Calculated properties

[HSE06] Sr2CrWO6 [I4/mmm]: largest unsigned sphere-projected magnetic moment among chromium sites = 2.36 Bohr magnetons, largest unsigned sphere-projected magnetic moment among tungsten sites = 0.40 Bohr magnetons; vs expt.: Sr2CrWO6 (Fm-3m): ordered moment = -0.33 μB (powder, for W, XMCD sum rules)
[HSE06] KWCl6 [C2/c]: largest unsigned sphere-projected magnetic moment among tungsten sites = 0.59 Bohr magnetons
[HSE06] YRuO3 [Pnma]: largest unsigned sphere-projected magnetic moment among ruthenium sites = 0.62 Bohr magnetons; vs expt.: ordered moment = 0.33 μB (for Ru, 1.7 K, neutron powder diffraction)
[HSE06] Li4FeGeO6 [C2]: largest unsigned sphere-projected magnetic moment among iron sites = 3.34 Bohr magnetons
[HSE06] VF3·2H2O [P21/c]: largest unsigned sphere-projected magnetic moment among vanadium sites = 1.51 Bohr magnetons
[HSE06] Cu(PF6)F [Imma]: largest unsigned sphere-projected magnetic moment among copper sites = 0.82 Bohr magnetons
[HSE06] Ag3TeBr2Cl6 [C2/m]: largest unsigned sphere-projected magnetic moment among bromine sites = 0.15 Bohr magnetons, largest unsigned sphere-projected magnetic moment among silver sites = 0.14 Bohr magnetons
[HSE06] SrNiScSe3 [Cmcm]: largest unsigned sphere-projected magnetic moment among nickel sites = 0.93 Bohr magnetons
[HSE06] Zn3Mn3O8 [C2/m]: largest unsigned sphere-projected magnetic moment among manganese sites = 3.35 Bohr magnetons, largest unsigned sphere-projected magnetic moment among oxygen sites = 0.12 Bohr magnetons
[HSE06] RaFeO2Br [Cmcm]: largest unsigned sphere-projected magnetic moment among iron sites = 3.90 Bohr magnetons, largest unsigned sphere-projected magnetic moment among oxygen sites = 0.30 Bohr magnetons
[HSE06] NiFe2(PO4)2 [P21/c]: largest unsigned sphere-projected magnetic moment among iron sites = 3.45 Bohr magnetons, largest unsigned sphere-projected magnetic moment among nickel sites = 1.73 Bohr magnetons
[HSE06] Na4PtIn3O8 [C2/m]: largest unsigned sphere-projected magnetic moment among platinum sites = 0.50 Bohr magnetons, largest unsigned sphere-projected magnetic moment among oxygen sites = 0.17 Bohr magnetons
[HSE06] Ag3BiCl7 [Cm]: largest unsigned sphere-projected magnetic moment among silver sites = 0.35 Bohr magnetons, largest unsigned sphere-projected magnetic moment among chlorine sites = 0.12 Bohr magnetons
[HSE06] BaLaMnO4 [Pnma]: largest unsigned sphere-projected magnetic moment among manganese sites = 3.16 Bohr magnetons, largest unsigned sphere-projected magnetic moment among oxygen sites = 0.11 Bohr magnetons
[HSE06] SrMnTaO5 [C2/c]: largest unsigned sphere-projected magnetic moment among manganese sites = 3.19 Bohr magnetons
[HSE06] RbZnNiCl6 [C2]: largest unsigned sphere-projected magnetic moment among nickel sites = 1.08 Bohr magnetons